Calculated properties

1. rhombohedral Ga4AlNAs4 in R3m: DFT-LDA computed band gap E_g 0.00 eV
2. GaAl4N2As3 in R3m, -0.75% biaxial strain in the (0001) plane: GGA-PBEsol computed band gap E_g 0.00 eV
3. AuAg3 in Pmm2: HSE12s computed band gap E_g 0.00 eV
4. VMnIrNi in Pmmm, -1% uniaxial strain along [100]: PBEsol+SOC (remark: doubtful) computed band gap E_g 0.00 eV
5. orthorhombic VTi3C2Si2 in Pmm2: SOGGA computed band gap E_g 0.00 eV
6. hexagonal ScAgO2 in P6_3/mmc: mTASK computed band gap E_g 3.11 eV [observed: ScAgO2 (R-3m): optical gap 3.8 eV (powder, diffuse reflectance)]
7. IrCoSi2 in Pmn21: mBEEF computed band gap E_g 0.00 eV
8. tetragonal Sr2RuAuSi2 in P-4m2: WC computed band gap E_g 0.00 eV